DFT results

According to SevenNet-l3i5+D3(BJ) (machine-learned potential), As substituting for Sb (8-fold site) in NaInSb (P1) (1 in 12) (remark: doubtful) has a substitution energy of -0.3 eV.
According to DFT-r2SCAN, hexagonal Mg3Hf3Zr (P6_3/m, hexagonal) has a lattice constant a of 8.489 Å and a lattice constant c of 4.967 Å.
At the DFT-r2SCAN level, the hexagonal MnCuGa (10-10) surface (P-62m, hexagonal) (20.1 Å thick film) shows a density of states within about 0.2 eV of the Fermi level of 0.463 states/eV per atom, a spin polarisation near the Fermi level of -33.46 % and a largest spin moment on one atom of 4.092 μB.
According to PET-OMat-S (machine-learned potential), a Li substitutional on Zn (site 2 of 3) in tetragonal Ca2Pt3PdZn4 (P-4m2, tetragonal) (substitution level 1/16) has a substitution energy of 0.1 eV.
At the r2SCAN+rVV10 level, a 2D sheet of monoclinic Mo3S2SeTe3 (Cm, monoclinic) (2 layers thick) (remark: doubtful) shows an ionization energy of 5.5 eV.
According to revM11, a Re substitutional on Mg in NiAs-type MgTe (P6_3/mmc, hexagonal) (substitution level 1/18) has a calculated gap between filled and empty levels of 5.925 eV, a net spin moment of the cell of 1 μB and a largest spin moment on one atom of 1.064 μB.
According to r2SCAN+rVV10, the (10-10) surface of Sn2NiF6 (P-3) (5.1 Å film) has a largest spin moment on one atom of 1.748 μB.
At the SevenNet-0 (machine-learned potential) level, the orthorhombic Ag2PdO2 (010) surface (Immm, orthorhombic) (4.5 Å thick film) shows a surface energy of 0.6 J/m2.
According to r2SCAN+rVV10, Fe8Ga (I4/mmm) has an energy of formation of 0.0 eV/atom.
According to DFT-r2SCAN, triclinic RbTeS2 (P1, triclinic) has a mean electronic relative permittivity of 6.663 and a long-wavelength refractive index (mean over directions) of 2.581.
According to WC, Sr substituting for Ta in Ba4Ta2O9 (P63/m) (1 in 4) has a net spin moment of the cell of 3 μB and a largest spin moment on one atom of 0.886 μB.
According to WC, a Pb substitutional on Ge in monoclinic Cu2GeTe3 (Cc, monoclinic) (substitution level 1/6) has a density of states within about 0.4 eV of the Fermi level of 0.303 states/eV per atom.
According to DFT-PBEsol, orthorhombic ZrPtGa2 (Pnma, orthorhombic) has a volume of 16 Å³/atom.
At the DFT-r2SCAN level, tetragonal W6Nb5MoPt4 (I-42m, tetragonal) (remark: doubtful: it includes the strain energy of another functional's geometry) shows an energy of formation of -0.1 eV/atom.
At the DFT-r2SCAN level, the tetragonal YFe2GeP (100) surface (I4mm, tetragonal) (5.8 Å thick film) (remark: doubtful) shows a surface energy of 1.7 J/m2.
At the DFT-HSE06 level, the (11-20) surface of HfZr2SiC4 (P3m1) (8.6 Å film) shows a calculated band gap of 1.3 eV.
At the r2SCAN+SOC level, the orthorhombic TiTaMo4 (010) surface (Cmmm, orthorhombic) (14.3 Å thick film) shows a density of states within about 0.2 eV of the Fermi level of 1.121 states/eV per atom.
According to rev-vdW-DF2, Hf2Nb2C3 (C2/m) (remark: doubtful: it includes the strain energy of another functional's geometry) has an energy of formation of -0.9 eV/atom.
Measurements on MgMoO4 (C2/m) find an optical gap of 4.97 eV (the energy at which the edge's Urbach tails converge, from 100 to 500 K, by optical absorption, on a single crystal). According to DFT-HSE06, S substituting for O (3-fold site) in MgMoO4 (Cmcm) (1 in 24) has a calculated widest gap near the Fermi level of 4.304 eV and a calculated gap between filled and empty levels of 4.304 eV.
At the DFT-r2SCAN level, the hexagonal LaPd2Ga (10-10) surface (P6_3/mmc, hexagonal) (7.6 Å thick film) shows a mean distance to the nearest neighbour of 2.663 Å, a distance between the film's outermost nuclei of 6.138 Å and a shortest distance between two atoms of 2.554 Å.
At the v2-sregTM level, a 2D sheet of monoclinic Sb3AsS6 (P2_1/m, monoclinic) (2 layers thick) shows an electron affinity of 4.7 eV.
At the DFT-PBEsol level, rhombohedral Ag2CuAl2 (R3m, rhombohedral) shows a volume of 15 Å³/atom.
At the HSEsol level, the (11-20) surface of KLi2LuSb2 (P-3m1) (4.6 Å film) shows a calculated smallest direct gap of 1.503 eV.
At the DFT-HSE06 level, a neutral Np vacancy in monoclinic BaNpP2O8 (C2/c, monoclinic) (48-site supercell) shows a calculated gap between filled and empty levels of 1.381 eV, a net spin moment of the cell of 5 μB and a largest spin moment on one atom of 2.181 μB.
According to DFT-HSE06, a Ti substitutional on Mg in cubic MgO2 (Pa-3, cubic) (substitution level 1/16) has a lattice constant a of 4.845 Å, a mean distance from the doped site to its 6 nearest neighbours of 2.102 Å and a change in volume per atom of 0.730 %.
According to MACE-MPA-0 (machine-learned potential), tetragonal Y5SiSe4 (I4/m, tetragonal) has a bulk modulus of 71 GPa.
According to DFT-HSE06, the monoclinic Ge2Si3 (110) surface (C2/c, monoclinic) (4.7 Å layer with hydrogen surface passivation) has an ionization energy of 5.7 eV.
At the DFT (LDA) level, a 2D sheet of monoclinic In2Te3 (C2/m, monoclinic) (2 layers thick) shows an ionization energy of 5.0 eV.
According to DFT-r2SCAN, tetragonal ZrTiAs (I4/mmm, tetragonal) has a volume of 18 Å³/atom.
According to DFT-HSE06, the tetragonal Ni6SnTeSe (100) surface (I4mm, tetragonal) (7.4 Å thick film) (remark: doubtful: it includes the strain energy of another functional's geometry) has a surface energy of 1.2 J/m2.
According to vdW-DF-cx, the (110) surface of Heusler MnFe2Al (Fm-3m) (6.0 Å film) (remark: not the ground state) has a work function of 4.7 eV.
Measurements on bulk V2O5 (Pmmn) find a band gap of 2.06 eV (powder, diffuse reflectance). According to r2SCAN+D3(BJ), a 2D sheet of monoclinic V2O5 (C2/m, monoclinic) (1 layer thick) has a calculated band gap of 2.4 eV.